Q: What does DFT-HSE06 give for MgCu2In (P63/mmc, no. 194)?
A: The calculated band gap is 0.00 eV.

Task: estimate the vdW-DF3-opt2 result for Li8SrCaBi4 (P2/m, no. 10) (remark: doubtful: it includes the strain energy of another functional's geometry).
Answer: energy of mixing from Li4SrBi2 and Li4CaBi2 in the R-3m structure 3.347 meV/atom

Q: What does vdW-DF-cx give for Zn3P2O8 (P-1)?
A: The electron effective mass is 0.43 m_e.

Q: What does MACE-MPA-0 (machine-learned potential) give for Zr4CoNi (Cmme, no. 67)?
A: The bulk modulus is 122 GPa.

Q: What does rVV10 give for neutral antisite Ge on the Te sublattice (GeTe) (site 2 of 7) in ScGeSb3Te7 (P3m1, no. 156) (36 atoms per supercell, pure elements as reference)?
A: The formation energy is 1.30 eV.

Task: estimate the DFT-r2SCAN result for CaPt2In (P63/mmc, no. 194).
Answer: volume 20.3 Å³/atom

Q: What does r2SCAN+D3(BJ) give for Ga3AlNAs3 (Pmm2)?
A: The calculated widest gap near the Fermi level is 0.328 eV and the calculated gap between filled and empty levels is 0.328 eV.

Task: estimate the DFT-r2SCAN result for a (11-20)-oriented film of BaSrCuGe (ca. 9 Å thick, in the ordered crystal's own setting, outermost Ba sites occupied by La).
Answer: magnetic moment 0.12 μB/atom

Task: estimate the r2SCAN+rVV10 result for a neutral vacant Te site (VTe) (site 3 of 3) in ZrMoSeTe3 (P3m1, no. 156) (24-site supercell) (remark: doubtful: the average over energy may be far from the value at the Fermi level itself, and can even change the other way).
Answer: density of states within about 0.4 eV of the Fermi level 0.253 states/eV per atom

Task: estimate the r2SCAN+rVV10 result for a Co-for-Mo substitution (CoMo) in molybdenum hemicarbide (P-31m, no. 162) (on 1 of 18 sublattice sites).
Answer: substitution energy 1.14 eV

Task: estimate the DFT-PBEsol result for hexagonal close-packed nickel(11-20) surface (film 6.1 angstroms in thickness).
Answer: magnetic moment 0.73 μB/atom

Task: estimate the DFT-r2SCAN result for CaIn3Bi2(001) surface (C2/c, no. 15) (film 17.9 angstroms in thickness) (remark: doubtful: the cells may differ in a second way, such as a distortion that only some of them made, so their differences needn't come from the stated change).
Answer: surface energy 0.44 J/m2

Q: What does r2SCAN+rVV10 give for a Ge-for-Sn substitution (GeSn) in Mg3RuPd2Sn3 (P-62m, no. 189) (on 1 of 9 sublattice sites)?
A: The density of states within about 0.4 eV of the Fermi level is 0.400 states/eV per atom.

Task: estimate the DFT-r2SCAN result for KAg2SbSe4 (I-42m, no. 121).
Answer: lattice constant a 7.162 Å and lattice constant c 9.013 Å

Q: What does DFT-HSE06 give for Cs2SnCl2I2 (I4/mmm, no. 139)?
A: The calculated band gap is 2.20 eV.
When Cs2SnCl2I2 (I4/mmm) is measured, the optical gap is 2.62 eV.

Task: estimate the PET-OMAD-S (machine-learned potential) result for Cd substituting for In in MgTiPdIn (P4mm) (1 in 8).
Answer: substitution energy 0.19 eV